compound; symmetry; measured; functional; result
PtN2; Pa-3; -; Boltzmann equation in r²SCAN; "Wigner coherence term as a fraction of the total lattice thermal conductivity at 300 K (r2SCAN, Boltzmann transport) 0.12 %; max-to-min anisotropy ratio of the phonon thermal conductivity at 300 K from r²SCAN BTE calculations 1.00; lowest principal lattice thermal conductivity at 300 K from the phonon Boltzmann equation with r2SCAN force constants 275.94 W/mK; mean fractional phonon linewidth ⟨Γ/ω⟩ at T = 300 K from r²SCAN 0.2 %; average κL (r2SCAN, 300 K) 275.94 W/mK"
Zn2AlTaN4; #33; -; Boltzmann equation in r²SCAN; "Wigner coherence term as a fraction of the total lattice thermal conductivity at 300 K (r2SCAN, Boltzmann transport) 0.63 %; max-to-min anisotropy ratio of the phonon thermal conductivity at 300 K from r²SCAN BTE calculations 1.19; lowest principal lattice thermal conductivity at 300 K from the phonon Boltzmann equation with r2SCAN force constants 33.95 W/mK; mean ratio of phonon line width to phonon frequency at 300 K (DFT-BTE, r2SCAN) 0.93 %; average κL (r2SCAN, 300 K) 37.5 W/mK"
2H-MoSe2; #194; thermal conductivity 30 W/(m K) (in the basal plane, 295 K, frequency-domain magneto-optical Kerr effect); Boltzmann equation in r²SCAN+rVV10; "Wigner coherence term as a fraction of the total lattice thermal conductivity at 300 K (r2SCAN, Boltzmann transport) 0.00 %; max-to-min anisotropy ratio of the phonon thermal conductivity at 300 K from r²SCAN BTE calculations 29.93; lowest principal lattice thermal conductivity at 300 K from the phonon Boltzmann equation with r2SCAN force constants 1.64 W/mK; mean ratio of phonon line width to phonon frequency at 300 K (DFT-BTE, r2SCAN) 0.30 %; average lattice thermal conductivity at 300 K (r2SCAN+rVV10) 33.3 W/mK"
AgAuAs2Te2; P-1; -; Boltzmann equation in r²SCAN+rVV10; "Wigner coherence term as a fraction of the total lattice thermal conductivity at 300 K (r2SCAN, Boltzmann transport) 2.82 %; max-to-min anisotropy ratio of the phonon thermal conductivity at 300 K from r²SCAN BTE calculations 2.21; lowest principal lattice thermal conductivity at 300 K from the phonon Boltzmann equation with r2SCAN force constants 1.36 W/mK; mean ratio of phonon line width to phonon frequency at 300 K (DFT-BTE, r2SCAN) 1.41 %; average lattice thermal conductivity at 300 K from the Boltzmann transport equation with r2SCAN 2.29 W/mK"
CdZnSb4; P212121; -; Boltzmann equation in r²SCAN+rVV10; "Wigner coherence term as a fraction of the total lattice thermal conductivity at 300 K (r2SCAN, Boltzmann transport) 2.59 %; max-to-min anisotropy ratio of the phonon thermal conductivity at 300 K from r²SCAN BTE calculations 1.28; lowest principal lattice thermal conductivity at 300 K from the phonon Boltzmann equation with r2SCAN force constants 2.76 W/mK; mean ratio of phonon line width to phonon frequency at 300 K (DFT-BTE, r2SCAN) 1.46 %; average lattice thermal conductivity at 300 K from the Boltzmann transport equation with r2SCAN 3.25 W/mK"
Ba4Ca2NdAgHf8O24; #25; -; Boltzmann equation in r²SCAN; "Wigner coherence term as a fraction of the total lattice thermal conductivity at 300 K (r2SCAN, Boltzmann transport) 35.33 %; max-to-min anisotropy ratio of the phonon thermal conductivity at 300 K from r²SCAN BTE calculations 1.05; lowest principal lattice thermal conductivity at 300 K from the phonon Boltzmann equation with r2SCAN force constants 1.97 W/mK; mean fractional phonon linewidth ⟨Γ/ω⟩ at T = 300 K from r²SCAN 4.0 %; average κL (r2SCAN, 300 K) 2.03 W/mK"
CuPt-ordered GaAs0.5P0.5; -; GaAs0.5P0.5 (alloy, F-43m): thermal conductivity 0.14 W/(cm K) (polycrystal, 273 K, Te-, Se- or Si-doped, n = 2-4e18 cm-3); Boltzmann equation in r²SCAN; "Wigner coherence term as a fraction of the total lattice thermal conductivity at 300 K (r2SCAN, Boltzmann transport) 0.23 %; max-to-min anisotropy ratio of the phonon thermal conductivity at 300 K from r²SCAN BTE calculations 1.10; lowest principal lattice thermal conductivity at 300 K from the phonon Boltzmann equation with r2SCAN force constants 39.32 W/mK; mean ratio of phonon line width to phonon frequency at 300 K (DFT-BTE, r2SCAN) 0.56 %; average lattice thermal conductivity at 300 K from the Boltzmann transport equation with r2SCAN 42.07 W/mK"
Rb2UWSb2O12; P2; -; Boltzmann equation in r²SCAN; "Wigner coherence term as a fraction of the total lattice thermal conductivity at 300 K (r2SCAN, Boltzmann transport) 10.00 %; max-to-min anisotropy ratio of the phonon thermal conductivity at 300 K from r²SCAN BTE calculations 4.79; lowest principal lattice thermal conductivity at 300 K from the phonon Boltzmann equation with r2SCAN force constants 0.68 W/mK; mean fractional phonon linewidth ⟨Γ/ω⟩ at T = 300 K from r²SCAN 2.2 %; average κL (r2SCAN, 300 K) 2.27 W/mK"